Crystal	Symmetry	Case	Theory	Remark	Result	expt.
1T-titanium diselenide	-	silicon-for-titanium substitution, site fraction 1/9	r2SCAN+D3(BJ)	-	lattice constant a 3.543 Å; lattice constant c 6.043 Å; mean distance from the doped site to its 6 nearest neighbours 2.463 Å; change in volume per atom 0.455 %	-
calcium nitride hydride (Ca2NH)	R-3m	neutral hydrogen vacancy, supercell size: 28 atoms	r2SCAN+D3(BJ)-ATM	-	calculated widest gap near the Fermi level 1.065 eV; calculated gap between filled and empty levels 1.065 eV	-
Ir6TaZr	P4/mmm	neutral zirconium antisite on the iridium site (site 1 of 2), supercell size: 32 atoms	r²SCAN	-	density of states within about 0.4 eV of the Fermi level 0.510 states/eV per atom	-
Co7PdNi2	P3m1	Au substituting for Ni (site 1 of 2), 25% Au	HSE06	-	density of states within about 0.4 eV of the Fermi level 0.281 states/eV per atom; spin polarisation near the Fermi level -20.79 %; net spin moment of the cell 32 μB; largest spin moment on one atom 2.307 μB	-
GaZnPd2Sr	I-4m2	neutral interstitial oxygen atom, supercell size: 25 atoms	LDA	-	density of states within about 0.4 eV of the Fermi level 0.396 states/eV per atom	-
AgCdSc4	Cmmm	-	r²SCAN	-	volume 22.5 Å³/atom	-
pyrite-type SnN2	-	-	HSE06	-	lattice constant a 5.060 Å; density 7.523 g/cm³; mean distance to the nearest neighbour 1.707 Å; shortest distance between two atoms 1.466 Å	a = 5.068 Å
YAlO3	Pnma	-	HSE06	-	calculated widest gap near the Fermi level 7.436 eV; calculated gap between filled and empty levels 7.436 eV	-
CsRbSe	P4/nmm	-	r2SCAN+D3(BJ)	-	calculated band gap 2.18 eV	-
V3Nb2TiN6	P1	-	GGA-PBEsol	-	density of states within about 0.4 eV of the Fermi level 0.577 states/eV per atom	-
ZnCd4SSe4	R3m	-	GGA-PBEsol	-	elastic constant C33 93.43 GPa; elastic constant C44 14.96 GPa; Poisson's ratio (Hill average) 0.358; longitudinal speed of sound in a polycrystal 3.795 km/s; transverse speed of sound in a polycrystal 1.785 km/s; elastic Debye temperature 201.3 K	-
Mo2TiSe2Te4	P3m1	neutral molybdenum vacancy (site 2 of 2), 36-atom supercell, elemental reference states	r2SCAN+rVV10	-	formation energy 3.30 eV	-
CoRhW2	I4/mmm	ruthenium-for-cobalt substitution, site fraction 1/8	BEEF-vdW	-	density of states within about 0.4 eV of the Fermi level 0.641 states/eV per atom	-
Rh4Mo	I4/m	-	SevenNet-l3i5 (machine-learned potential)	-	elastic constant C44 131.2 GPa; Poisson's ratio (Hill average) 0.354; longitudinal speed of sound in a polycrystal 5.611 km/s; transverse speed of sound in a polycrystal 2.666 km/s; elastic Debye temperature 365.8 K	-
InMnTiS3	Cmcm	neutral In vacancy, 36-atom cell, from the pure elements	GGA-PBEsol	not the ground state	formation energy 0.51 eV	-
ZrSrTeO6	P312	tantalum-for-zirconium substitution, site fraction 1/6	HSE06	-	calculated widest gap near the Fermi level 3.856 eV; calculated gap between filled and empty levels 0.000 eV	-
Hf4NiAl	I422	Ga substituting for Al, 1 in 4	SG4	-	substitution energy -0.62 eV	-
YLa3O6	P-6m2	neutral yttrium antisite on the lanthanum site (site 2 of 3), 30-atom supercell, elemental reference states	r²SCAN	-	formation energy -0.11 eV	-
HfZrMoIr	F-43m	neutral Hf-on-Ir antisite, 32-atom cell	TASK	-	density of states within about 0.4 eV of the Fermi level 0.561 states/eV per atom	-
Au2Sb(11-20)	P6_3/mmc	t_film = 4.2 Å	r2SCAN+SOC	doubtful	work function 4.81 eV	-
ScRbCs2F6(110)	Fm-3m	t_film = 6.6 Å	HSE06	-	calculated band gap 7.04 eV	-
Al3InN3As	Pm	germanium-for-arsenic substitution, site fraction 1/4	mTASK	-	density of states within about 0.4 eV of the Fermi level 0.116 states/eV per atom	-
Rh2FeGe	I4/mmm	-	GGA-PBEsol	-	density of states within about 0.2 eV of the Fermi level 0.787 states/eV per atom; mean Fermi velocity 3.002 10⁵ m/s; spin polarisation near the Fermi level -58.00 %; shear modulus (Hill average) 74.30 GPa; Young's modulus (Hill average) 200.9 GPa; elastic constant C11 293.0 GPa	-
sodium diselenide (NaSe)	P6_3/mmc	(11-20) facet, t_film = 4.7 Å	GGA-PBEsol	-	ionization energy 3.78 eV	-
Pb2SrB3P3O15	C2	-	HSE06	-	formation energy -2.45 eV/atom	-
Ga3In5Ba2	C222	aluminum-for-indium substitution (site 2 of 4), site fraction 1/15	r²SCAN	-	substitution energy 0.37 eV	-
CuRh5Sc2B2	P4/mbm	iron-for-copper substitution, site fraction 1/4	GGA-PBEsol	-	density of states within about 0.4 eV of the Fermi level 0.471 states/eV per atom; spin polarisation near the Fermi level -0.51 %; net spin moment of the cell 4.041 μB; largest spin moment on one atom 3.084 μB	-
NbTa2N3	P6_3/mmc	lead-for-tantalum substitution, site fraction 1/16	r2SCAN+SOC	-	substitution energy 6.62 eV	-
Ni5GeS2	I4/mmm	neutral Ni-on-Ge antisite, 32-atom cell	HSE06	doubtful: the cells may be in different spin or electronic states, so their differences needn't come from the stated change	density of states within about 0.4 eV of the Fermi level 0.165 states/eV per atom; net spin moment of the cell 5.982 μB	-
Mn5Ti6ZrSc4P8	Cmm2	-	r²SCAN	doubtful	volume 15.3 Å³/atom	-
NbPd2	I4/mmm	-	LDA (VWN)	-	density of states within about 0.2 eV of the Fermi level 0.733 states/eV per atom; mean Fermi velocity 3.193 10⁵ m/s	-
Al2ZnAu4La	R-3m	-	GGA-PBEsol	-	density of states within about 0.4 eV of the Fermi level 0.394 states/eV per atom	-